Simulation summary

Q: What does DFT-r2SCAN give for Ir3Ga2Al (space group P4/mmm) (+0.75% biaxial strain in the (001) plane)?
A: The (001) out-of-plane strain is -0.757 %.

Task: estimate the DFT-PBEsol result for ordered LiTe₀.₅S₁.₅ (space group Cc) (remark: without LO-TO splitting).
Answer: top zone-centre optical mode 348 cm^-1
When LiTe0.5S1.5 (P21/c) is measured, the highest zone-centre phonon is 364 cm⁻¹ (powder, FT-Raman spectroscopy).